Simulation summary

Calculations on Pt2PdIr2Li5 (space group Amm2, No. 38) with r2SCAN+rVV10 yield a volume per atom of 13 Å³ per atom. With HSE06, we obtain for RbH (space group Cmcm, No. 63) a calculated minimum direct band gap of 3.78 eV, a ρ of 2.79 g cm⁻³ and a decomposition energy (negative if stable) of 50 meV per atom. When RbH (Fm-3m) is measured, the optical gap is 4.91 eV (at an unstated temperature, by optical transmission). When RbH (rock salt, Fm-3m) is measured, the density is 2.6 g/cm³ (direct determination). With an optimally tuned hybrid with spin-orbit coupling, we obtain for InKO2 (space group P63/mmc, No. 194) a calculated E_g of 4.5 eV. With r2SCAN+D4, we obtain for SeOCl2 (space group Pnma) a ρ of 2.88 g cm⁻³ and a decomposition energy (negative if stable) of 13 meV per atom. With a learned potential, quasi-harmonic to first order, on a structure that the potential relaxed and DFT didn't, we obtain for Li2NiO3 (space group C2/m) a mean linear thermal expansivity at 300 K calculated with a machine-learned force field (MLFF) of 14.1 ppm/°C, a mean linear thermal expansion coefficient from 300 to 1000 K predicted by a machine-learning potential of 17.5 ppm/°C, a mean Grüneisen constant at 300 K using a machine-learned force field of 1.40 and a constant-volume temperature derivative of pressure at 300 K from a machine-learned force field of 5.18 MPa/K. With PBEsol, we obtain for La2C2I (space group P3121) a ρ of 6.23 g cm⁻³ and a Fermi-level density of states of 0.41 per eV per atom. Calculations on S3O8 (space group P1, No. 1) with HSE06 yield a calculated E_g of 6.2 eV. With Boltzmann equation in PET-MAD (on a structure that the potential relaxed and DFT didn't), we obtain for NaCo2AuO4 (space group P-6m2) (temperature: 300) an orientationally averaged κ_ph at T = 300 K from the BTE with MLIP force constants of 36.90 W/m-K, a BTE-calculated κ_latt in the direction of easiest heat flow at 300 K (ML interatomic potential) of 52.40 W/m-K, a lowest directional lattice thermal conductivity at 300 K from the Boltzmann transport equation with a machine-learning interatomic potential of 5.80 W/m-K, a κ_L,max/κ_L,min at 300 K (MLIP, BTE) of 8.96, a κ_L,avg (300 K, isotopically pure, BTE, MLIP) of 36.90 W/m-K and a MLIP-predicted mean relative line width of the phonon modes at 300 K from the Peierls-Boltzmann equation of 0.6 %. Calculations on VNa3O4 (space group I-42m, No. 121) with r2SCAN yield a calculated E_g of 4.0 eV. Calculations on Cd4AsSe2Cl (space group Pmn21, No. 31) with r2SCAN yield a ρ of 5.11 g cm⁻³, a decomposition energy (negative if stable) of 26 meV per atom and a cohesive energy E_c of 2.36 eV atom⁻¹. Calculations on TlP2N3F2 (space group P321, No. 150) with r2SCAN yield a formation energy from the elements of -1.2 eV atom⁻¹. With r2SCAN+rVV10 with independent particles and HSE06's gap, we obtain for RbBr2Cl (space group Pmc21, No. 26) an independent-particle electronic dielectric constant of 4.31, an Abbe number V_d of 6.3, a polarization anisotropy of the absorption onset of 3.80 eV, a maximum theoretical power conversion efficiency (PCE) of a solar absorber layer 500 nm thick of 1.8 % and an α(589 nm) of 0.00 per μm. Calculations on ScBC (space group P-6m2, No. 187) with r2SCAN yield a r2SCAN square-wire resistivity ρ (w = 8 nm, T = 300 K) of 21.8 μΩ cm. With a calculation of effective masses (r2SCAN on HSE06+D3's structure, without spin-orbit coupling), we obtain for Si4CH3Cl (space group P3, No. 143) (remark: or more) an electron effective mass in the heaviest direction of 50 m₀. With Boltzmann equation in PBEsol, we obtain for Sm2O2Te (space group I4/mmm) (temperature: 300) an average lattice thermal conductivity at 300 K from the Boltzmann transport equation (PBEsol) of 6.12 W/m-K, a lowest directional κ_L at 300 K from the PBEsol phonon Boltzmann transport equation of 2.65 W/m-K, a ratio of highest to lowest directional lattice thermal conductivity at 300 K from the Boltzmann transport equation with PBEsol of 2.96, a mean frequency-normalised phonon broadening at 300 K from Boltzmann transport with the PBEsol functional of 1.5 % and a κ_C/(κ_P + κ_C) at T = 300 K (PBEsol phonon BTE) of 2 %. With r2SCAN+rVV10, we obtain for CaBe(CO3)2 (space group C2) a formation energy from the elements of -2.2 eV atom⁻¹.